Simulation summary

Crystal, Space group, Case, measured, Functional, Remark, Result
TaAl2, Cmmm, -, -, HSE06, -, computed bandgap energy 0.00 eV
orthorhombic W2RuPt3Ni2, #69, -, -, PET-OMat-S (machine-learned potential), -, average volume per atom 14.3 Å3/atom
orthorhombic Ba3La, #25, in the Ba3Sr lattice, -, PBEsol, doubtful, average Fermi velocity 1.806 10⁵ m/s
Mg2Hg2TeSe3, Cm, -, -, HSE06, -, average distance d_avg from Se to the 4 nearest atoms 2.642 Å; average distance d_avg from Te to the 4 nearest atoms 2.783 Å
hexagonal MnIn, #191, +2% axial strain along [11-20] at fixed cross-section, -, PBEsol, -, lowest optical-branch frequency at the BZ center (negative for an imaginary mode) 39.70 1/cm
orthorhombic SnGe2SiO8, #71, -, -, PBEsol, without LO-TO splitting, maximum zone-center phonon frequency (no LO-TO splitting) 850 1/cm
tetragonal ZnAgVO4, #82, -, -, PBEsol+U, -, computed lowest direct bandgap 2.189 eV
tetragonal TaPd, #129, uniaxial [100] strain of +0.8%, -, HSE06, -, lowest optical-branch frequency at the BZ center (negative for an imaginary mode) 137.3 1/cm
orthorhombic SnTe (stannous telluride), #62, -, -, LDA, without LO-TO splitting, maximum zone-center phonon frequency (no LO-TO splitting) 135 1/cm
tetragonal Cs2SeI4, #139, under biaxial strain of -2.4% in the (001) plane, -, PBEsol, -, average volume per atom 48.0 Å3/atom
tetragonal Ti3Pd5, #123, under biaxial strain of -1.6% in the (110) plane, -, PET-MAD-S 1.6 (machine-learned potential), -, average volume per atom 15.1 Å3/atom
CaLaNi2As2, P-3m1, -, -, PBEsol, -, lowest optical-branch frequency at the BZ center (negative for an imaginary mode) 74.97 1/cm
tetragonal ScZrRuCo, #99, -, -, AM05, -, DOS near E_F (about ±0.4 eV) 0.490 states/eV per atom
tetragonal ordered ZnS0.2Te0.8, #119, -, -, PET-OMAD-S (machine-learned potential), -, average volume per atom 26.1 Å3/atom
KAgSnF6, P312, -, -, rSCAN, doubtful: it includes the strain energy of another functional's geometry, formation enthalpy -2.54 eV/atom
TiPdIn, P63/mmc, -, -, optB88-vdW, -, average volume per atom 17.5 Å3/atom
cubic ordered Hf0.5Zr0.5Mo2, #216, in the HfZrCo4 lattice, -, HSE06, -, lowest optical-branch frequency at the BZ center (negative for an imaginary mode) 181.4 1/cm
rhombohedral TaNbMoP3, #146, -, -, WC, -, computed bandgap energy 0.00 eV
cubic Co4N (tetracobalt nitride), #221, -, "Co4N (Pm-3m): ordered moment 1.48 μB (film, for Co, 300 K, XMCD)", PBEsol+SOC, -, DOS near E_F (about ±0.4 eV) 1.245 states/eV per atom; highest spin moment of any atom 1.911 μB; maximum on-site orbital magnetic moment (absolute value) 0.150 μB
orthorhombic BiSbIn2O6, #31, uniaxial [001] strain of +2%, -, optB88-vdW, -, computed bandgap energy 1.84 eV
orthorhombic VSi2 (vanadium disilicide), #70, "under biaxial strain of -1.5% in the (100) plane, other dimensions fixed", -, SevenNet-l3i5 (machine-learned potential), without LO-TO splitting, maximum zone-center phonon frequency (no LO-TO splitting) 470 1/cm
cubic NbN (niobium(III) nitride), #221, -, -, SevenNet-0 (machine-learned potential), -, lowest optical-branch frequency at the BZ center (negative for an imaginary mode) -45.65 1/cm
hexagonal Ca3Si5, #189, -, -, mBEEF, -, DOS near E_F (about ±0.2 eV) 0.316 states/eV per atom
rhombohedral Ba4N2HBr, #166, "under biaxial strain of +1.5% in the (0001) plane, other dimensions fixed", -, HSE06, -, computed lowest direct bandgap 2.076 eV